Simulation summary

barite-type BaCrO4 | r²SCANh | enthalpy of formation: -2.48 eV per atom [expt.: formation enthalpy -2.521 eV/atom (298 K)]
C15 LaRu2 | RPBE | volume: 19.5 Å^3/atom [expt.: volume 19.05 Å³/atom (diffraction)]
monoclinic Cu2GeS3 | vdW-DF-cx | rigidity modulus μ of the isotropic aggregate: 33.2 GPa | orientation-averaged Young's modulus: 87.7 GPa | effective isotropic Poisson ratio: 0.321 | elastic stiffness c11: 138 GPa | elastic stiffness c12: 58.3 GPa | elastic stiffness c13: 49.8 GPa
monoclinic W18O49 | LDA | net magnetic moment μ: 0.00 μB per atom
MnNi (P4/mmm) | vdW-DF2 | site-resolved spin magnetic moment of Mn: 3.17 μ_B | site-resolved spin magnetic moment of Ni: 0.00 μ_B [expt.: MnNi (L1_0, P4/mmm): ordered moment 3.8 μB (for Mn)]
nantokite (CuCl) | r²SCAN | ω_TO(Γ): 156 cm^-1 [expt.: zone-centre TO phonon 172 cm⁻¹ (zincblende, probably at 40 K, Raman)]
EuIrGe3 (I4mm) | r²SCAN+D3 | volume: 19.4 Å^3/atom
Nb2CAs MAX phase (P63/mmc) | PBE0 | rigidity modulus μ of the isotropic aggregate: 152 GPa | orientation-averaged Young's modulus: 374 GPa | effective isotropic Poisson ratio: 0.231 | elastic stiffness c11: 393 GPa | elastic stiffness c12: 116 GPa | elastic stiffness c13: 165 GPa
monoclinic CuF2 (P21/c) | PBE+D3 | computed minimum direct band gap: 0.84 eV
CrCl2 (Pnnm) | r²SCAN (remark: in its own antiferromagnetic order) | net magnetic moment μ: 0.00 μB per atom
V2C (Pbcn) | RPBE | enthalpy of formation: -0.47 eV per atom [expt.: V2C (phase not stated): formation enthalpy -147.5 kJ/mol (298 K)]
Cr2AlC MAX phase (P6_3/mmc) | r²SCAN+D3 | longitudinal velocity of sound: 8.18 km s⁻¹ | speed of sound (shear): 5.10 km s⁻¹ | Debye characteristic temperature: 750 K [expt.: longitudinal speed of sound 8000 m/s, or 8 km/s (approximate, from two later studies), transverse speed of sound 4770 m/s (211 MAX phase), Debye temperature 673 K (211 MAX phase, calorimetric)]
orthorhombic YF3 (Pnma) | PBEsol | volume: 11.8 Å^3/atom [expt.: volume 11.96 Å³/atom (diffraction)]
AgAuTe4 (P2/c) | BLYP | volume: 34.2 Å^3/atom [expt.: volume 27.81 Å³/atom (diffraction)]
Rb3Ti3O(PO4)3(P2O7) (Pca21), on the r2SCAN structure | HSE06 | computed bandgap energy: 4.34 eV [expt.: band gap 3.54 eV (orthorhombic, UV-Vis diffuse reflectance)]
KSi2P3 (C2/c) | LAK | volume: 22.8 Å^3/atom [expt.: volume 22.44 Å³/atom (296 K, diffraction)]
L21 Co2MnSn | r²SCAN+rVV10 | lattice parameter a: 5.929 Å [expt.: a = 5.984 Å]
Pb7Bi4Se13 (C2/m) | revPBE | lattice parameter a: 14.493 Å | unit cell dimension b: 4.323 Å | cell parameter along the c axis: 24.547 Å | unit-cell angle β: 96.85 ° [expt.: a = 13.991, b = 4.262, c = 23.432 Å (300 K, on the paper's own axes)]
kotoite-type Mg3(BO3)2 | PBE0 | computed minimum direct band gap: 8.36 eV
fergusonite SmNbO4 | HSEsol (remark: 4f levels left out) | computed bandgap energy: 5.14 eV [expt.: band gap 4.95 eV (monoclinic fergusonite, powder, UV-vis diffuse reflectance)]
Ni2VGa (Fm-3m) | LDA | volume: 11.3 Å^3/atom [expt.: volume 12.23 Å³/atom (diffraction)]
α-Cr | r²SCANh | incompressibility: 108 GPa [expt.: bulk modulus 160.1 GPa (293 K)]
Na6Si3OS8 (P2_1/c) | LDA | volume: 20.5 Å^3/atom
hcp Ru (P6_3/mmc) | optB88-vdW | rigidity modulus μ of the isotropic aggregate: 191 GPa | orientation-averaged Young's modulus: 476 GPa | effective isotropic Poisson ratio: 0.246 | elastic stiffness c11: 560 GPa | elastic stiffness c12: 184 GPa | elastic stiffness c13: 174 GPa [expt.: shear modulus 173 GPa (hcp, 298 K, annealed), Young's modulus 432 GPa (hcp), Poisson's ratio 0.25 (hcp), C11 563 GPa (hexagonal, single crystal, 298 K), C12 187.8 GPa (hcp, single crystal, 298 K, adiabatic), C13 168.2 GPa (hcp, single crystal, 298 K, adiabatic)]
layered perovskite Sr2TiO4 | BEEF-vdW | lattice parameter a: 3.931 Å | cell parameter along the c axis: 12.723 Å [expt.: a = 3.886, c = 12.597 Å (K2NiF4 type)]
θ-CuAl2 (I4/mcm) | OFR2 | rigidity modulus μ of the isotropic aggregate: 40.9 GPa | orientation-averaged Young's modulus: 109 GPa | effective isotropic Poisson ratio: 0.335 | elastic stiffness c11: 191 GPa | elastic stiffness c12: 72.0 GPa | elastic stiffness c13: 63.5 GPa [expt.: shear modulus 41.4 GPa (4.2 K, ultrasonic pulse-echo), Young's modulus 109.9 GPa (theta phase, 4.2 K, pulse-echo-overlap ultrasound), Poisson's ratio 0.34 (4.2 K, ultrasonic pulse-echo)]
cubic Laves phase LuAl2 (Fd-3m) | r²SCANh | enthalpy of formation: -0.55 eV per atom
half-Heusler TiPtSn (F-43m) | OFR2 | lattice parameter a: 6.159 Å [expt.: a = 6.16 Å (diffraction)]
NaCl-type SrSe | r²SCANh | optical permittivity ε_opt: 4.55 [expt.: electronic permittivity 4.9 (rock-salt)]
Mn5Si3O12 (Ia-3d) | rVV10 | volume: 10.6 Å^3/atom [expt.: volume 10.40 Å³/atom (diffraction)]
FePS3 (C2/m) | MS2 | site-resolved spin magnetic moment of Fe: 0.00 μ_B [expt.: ordered moment 4.52 μB (monoclinic layered, single crystal, for Fe, 2 K, single-crystal neutron diffraction)]
Cs2Ag2TiS4 (P4_2/mcm) | BLYP | volume: 31.6 Å^3/atom [expt.: volume 27.35 Å³/atom (153 K, diffraction)]